DD-r2SCANH with spin-orbit coupling gives Pb3IBrF4 [I4mm] a DD-r²SCANH direct–fundamental gap difference Eg,dir − Eg of 0.15 eV.
r²SCAN gives orthorhombic CN [Pnnm] a ρ_calc of 3.51 g/cc, an energy relative to the most stable decomposition products of 404 meV/atom and a cohesive energy per atom of 5.81 eV atom⁻¹.
r²SCAN predicts that rhombohedral NaLa2Si2Te2 [R-3m] has a total magnetic moment per atom of 0.00 Bohr magnetons per atom.
PBEsol, at 300 K with vibrations gives trigonal Cu6P2S [P-3m1] a PBEsol volume at 300 K including vibrational effects of 13.68 A^3/atom.
r²SCAN predicts that tetragonal ZrCu3Si2 [P4/nmm] has a V/N of 14.1 A^3/atom.
PBEsol predicts that rhombohedral Li15Mg6Cu15Sb4 [R-3m] has a total magnetic moment per atom of 0.00 Bohr magnetons per atom.
r2SCAN, for the best-conducting or the mean polarisation predicts that hexagonal LiBa2Ge3 [P6/mmm] has a ħω_p of the lowest plasmon (most conductive polarisation or polarisation average) of 10.86 eV.
r2SCAN, of the electrons alone, at long wavelengths predicts that monoclinic LiSbS2 [C2/c] has a refr. index of 3.054 and a linear birefringence of 0.612.
PET-OMAD, quasi-harmonic to first order (on a structure that the potential relaxed and DFT didn't) predicts that cubic ordered Hf0.5Ti0.5Re [Fm-3m] has a mean linear thermal expansivity at 300 K calculated with a machine-learned force field (MLFF) of 6.7 ×10⁻⁶ K⁻¹, an average linear CTE (300–1000 K, MLIP) of 7.0 ×10⁻⁶ K⁻¹, an average Grüneisen parameter at 300 K from a machine-learning potential of 1.70, a linear thermal expansion coefficient along the a axis at 300 K from a machine-learning potential of 6.7 ×10⁻⁶ K⁻¹, a coefficient of thermal expansion in the b direction at 300 K calculated with a machine learning interatomic potential of 6.7 ×10⁻⁶ K⁻¹ and a thermal expansion coefficient along the c axis at 300 K from a machine-learned potential of 6.7 ×10⁻⁶ K⁻¹.
the Bethe-Salpeter equation (on r2SCAN's bands, from HSE06's gap) predicts that CsBrCl4 [C2/m] (gap: HSE06) has an energy of the lowest optically active exciton (with Eg from HSE06) of 2.75 eV.
HSE06 predicts that Rb2SnAs2 [Ibam] has a theoretical energy band gap of 1.58 eV.
optB86b-vdW predicts that rutile TaO2 has a V/N of 11.8 A^3/atom. Experiment gives TaO2 (I41/a) a volume of 11.31 Å³/atom (diffraction).